Simulation summary

- K7NbAs4 (Pmn21): DFT (PBEsol) calculated widest gap in the density of states around E$_F$ 1.248 eV, calculated HOMO-LUMO energy gap ΔE$_{HL}$ 1.248 eV [lab value: band gap = 1.8 eV]